Computed values

K₂PbZnF₆ (Fm3̄m, #225) / DFT-PBEsol (remark: without LO-TO splitting) / ω_max(Γ) 490 cm-1
Na2In2SeTe3 (C2) / optPBE-vdW (remark: without LO-TO splitting) / ω_max(Γ) 185 cm-1
Tl3VSe4 (I-43m) / DFT-r2SCAN (remark: without LO-TO splitting) / ω_max(Γ) 374 cm-1; vs experiment: highest zone-centre phonon 365.9 cm⁻¹ (300 K, Raman)
TiAuIn2 (P4/mmm) / DFT-r2SCAN (remark: without LO-TO splitting) / ω_max(Γ) 226 cm-1